Calculated properties

crystal & symmetry & experimental value & theory & remark & formation energy [eV per atom] \\
\hline
ordered MoS1.5Se0.5 & Pm & - & GGA-PBE & doubtful: it includes the strain energy of another functional's geometry & -0.83 \\
cobalt chromite & F-43m & CoCr2O4 (Fd-3m): formation enthalpy -1430 kJ/mol (298 K, thermochemical tables) & GGA-PBEsol & doubtful: it includes the strain energy of another functional's geometry & -1.60 \\
ordered AlTa0.5Nb0.5Se4 & C2/m & - & revPBE & doubtful: it includes the strain energy of another functional's geometry & -0.54 \\
α-tungsten diphosphide & - & - & vdW-DF-C09 & doubtful: it includes the strain energy of another functional's geometry & -0.42 \\
TiPtPd2Si4 & Pm & - & PET-OMAD-S (machine-learned potential) & - & -0.58 \\
Pt4SiGe & P-6m2 & - & GGA-PBEsol & - & -0.36 \\
ordered Hg0.25Zn0.75S0.5Se0.5 & Pmm2 & - & PET-MAD-S 1.6+D3(BJ) (machine-learned potential) & - & -0.76 \\
γ-Si3N4 & Fd-3m & formation enthalpy -1.149 eV/atom (powder, oxide melt drop solution calorimetry) & vdW-DF-cx & - & -1.30 \\
zincblende boron phosphide & F-43m & formation enthalpy -115.5 kJ/mol (cubic, 298 K) & GGA-PBEsol & - & -0.44 \\
cubic rubidium tin iodide & - & - & PET-OMAD-S (machine-learned potential) & - & -1.01 \\
MgSc2PbO6 & Imm2 & - & GGA-PBEsol & - & -2.54 \\
CuAu-type copper indium diselenide & - & CuInSe2 (I-42d): formation enthalpy -200 kJ/mol & SevenNet-l3i5 (machine-learned potential) & - & -0.44 \\
WV3O8 & C2/m & - & r²SCAN & - & -2.59 \\
Pb2HgS3 & Immm & - & GGA-PBE & - & -0.36 \\
AuNiPdSn & P3m1 & - & LDA & doubtful: it includes the strain energy of another functional's geometry & 0.14 \\
ordered Hg0.5Zn0.5Se0.5Te0.5 & P2 & - & PBE+D3(BJ) & doubtful: it includes the strain energy of another functional's geometry & -0.24 \\
Mg2CdZnTe4 & P3m1 & - & PW91 & doubtful: it includes the strain energy of another functional's geometry & -0.67 \\
Ba2SrTi3O9 & Amm2 & - & SevenNet-0 (machine-learned potential) & - & -3.15 \\
TiMnO4 & Cmmm & - & r²SCAN & doubtful: it includes the strain energy of another functional's geometry & -2.65 \\
LaYAl2O6 & P4/mmm & - & MACE-MPA-0 (machine-learned potential) & - & -3.40 \\
Al3B5N6P2 & P3m1 & - & LDA & doubtful: it includes the strain energy of another functional's geometry & -0.31 \\
OsPAs & Pmn21 & - & GGA-PBE & - & -0.37 \\
Nd6Hf3Cr4Ni & P63/mmc & - & GGA-PBE & - & 0.34 \\
TiSnSe4 & Imma & - & PET-MAD-S 1.6 (machine-learned potential) & - & -0.83 \\
ordered Zr0.5Ti0.5N & P-6m2 & - & GGA-PBE & - & -1.61 \\
In2Cu3Sn2 & C2/m & - & WC & doubtful: it includes the strain energy of another functional's geometry & 0.11 \\
IrPd2NiSi4 & Pm & - & LDA & doubtful: it includes the strain energy of another functional's geometry & -0.64 \\
lithium orthozirconate & Cmcm & Li4ZrO4 (phase not stated): formation enthalpy -567 kcal/mol (single crystal, 298 K) & MACE-MPA-0 (machine-learned potential) & - & -2.51 \\
LuYOsCu & F-43m & - & GGA-PBE & - & -0.28 \\
HfMoN2 & P-3m1 & - & SevenNet-l3i5 (machine-learned potential) & - & -0.89 \\
WMo2O6 & P3m1 & - & rev-vdW-DF2 & - & -2.08 \\
CuZnO2 & P4/nmm & - & MACE-MPA-0 (machine-learned potential) & - & -0.88 \\